In₈P₇As (R3, No. 146), uniaxial [0001] strain of -3.6%, laterally clamped | PBE0@PBE (remark: doubtful: the step to a band edge, which was taken from another method's bands, may not hold here) | calculated E_g^dir 0.452 eV
As₂O₃ (Pccn, No. 56) | PBE0 | calculated E_g^dir 4.801 eV [measured: As2O3 (monoclinic, P21/c): band gap 4.0 eV]
CuSbCl₄ (C2/m, No. 12) | PBEsol0 | calculated E_g^dir 2.786 eV
w-BN, +3% axial strain in the [0001] direction | HSE06@PBE | calculated E_g^dir 9.257 eV [measured: BN (hexagonal (layered), P63/mmc): smallest direct gap 6.42 eV (film, 300 K, photocurrent excitation spectroscopy)]
BaSr2Sn3O9 (P4/mmm), +2.4% uniaxial strain along [110] | HSE06@PBE | calculated E_g^dir 3.290 eV
MgZn3O4 (P3m1), +1.6% biaxial strain in the (0001) plane, other dimensions held | HSE06@PBE | calculated E_g^dir 2.919 eV [measured: Mg0.25Zn0.75O (alloy, wurtzite, P63mc): band gap 3.8 eV (film, 300 K, optical absorption)]
Si₅Ge₇ (C2, No. 5) | DFT (LDA) | calculated E_g^dir 0.826 eV
Zn₄S₃Se (P3m1, No. 156), +1.5% (11-20) biaxial strain, out-of-plane dimension fixed | DFT (PBEsol) | calculated E_g^dir 1.365 eV
ZnBaNF (P4/nmm, No. 129) | HSE06@PBE | calculated E_g^dir 2.614 eV
ZnLa4HgSe8 (I-4), +2% biaxial strain in the (001) plane, other dimensions held | DFT (PBE) | calculated E_g^dir 1.494 eV
Hf₅S₆Se₄ (P-3m1, No. 164), P-3m1 ordered phase, 40% dissimilar pairs | DFT (LDA) | calculated E_g^dir 1.295 eV
ZnMg₅O₆ (Cmmm, No. 65) | HSE06@PBE | calculated E_g^dir 5.613 eV